First-principles data

wurtzite MgTe (P63mc) (+0.75% biaxial strain in the (0001) plane) was studied in rSCAN, where its conduction-band effective mass equals 0.19 m_e.
Within WC, Al<sub>3</sub>As<sub>2</sub>Sb (P3m1) (biaxially strained by -0.5% in the (0001) plane) is found to have a conduction-band effective mass of 0.19 m_e.
alpha-PbO was studied in vdW-DF-cx, where its conduction-band effective mass equals 0.29 m_e.
Within r2SCAN+rVV10, WMo<sub>3</sub>Te<sub>8</sub> (Imm2) (under an applied pressure of 1.5 GPa) (remark: doubtful) is found to have a conduction-band effective mass of 0.47 m_e.
CaZnO<sub>2</sub> (R3m) was studied in mBJ, where its conduction-band effective mass equals 0.43 m_e.
antifluorite Li<sub>2</sub>O (under an applied pressure of 1.5 GPa) was studied in r2SCAN, where its conduction-band effective mass equals 0.51 m_e.
YTaO4 (P-4m2) was studied in r2SCAN (remark: doubtful), where its conduction-band effective mass equals 0.74 m_e.
HfSn<sub>3</sub>O<sub>8</sub> (I-42m) was studied in r2SCAN, where its conduction-band effective mass equals 0.26 m_e.
α-Si<sub>3</sub>N<sub>4</sub> (P31c) was studied in LDA, where its conduction-band effective mass equals 0.69 m_e. In experiments on Si3N4 (amorphous), the electron mass is 0.5 m_e (film, approximate value).
Al<sub>2</sub>PAs (R3m) was studied in PBE+D3(BJ), where its conduction-band effective mass equals 0.32 m_e.
wurtzite InP (ε_[0001] = +1.5%, uniaxial) was studied in PBEsol, where its conduction-band effective mass equals 0.05 m_e. In experiments on InP (P63mc), the electron mass is 0.078 m_e (nanostructure, along c, magneto-photoluminescence up to 29 T).
BaCaHfTiO<sub>6</sub> (F-43m) was studied in PBE, where its conduction-band effective mass equals 0.65 m_e.
Within r2SCAN, In<sub>4</sub>BP<sub>5</sub> (Cm) (+2% biaxial strain parallel to (001), zero out-of-plane strain) is found to have a conduction-band effective mass of 0.29 m_e.
InGaO<sub>3</sub> (R-3) (biaxially strained by -1.6% in the (0001) plane) was studied in PBEsol, where its conduction-band effective mass equals 0.19 m_e.
Within LDA, YScGa<sub>4</sub>N<sub>6</sub> (Cm) (biaxially strained by +1.6% in the (100) plane) is found to have a conduction-band effective mass of 0.42 m_e.
Within PBEsol, Pb<sub>2</sub>HfSnO<sub>6</sub> (Pmm2) (fixed Pb<sub>2</sub>TiSnO<sub>6</sub> cell) is found to have a conduction-band effective mass of 0.32 m_e.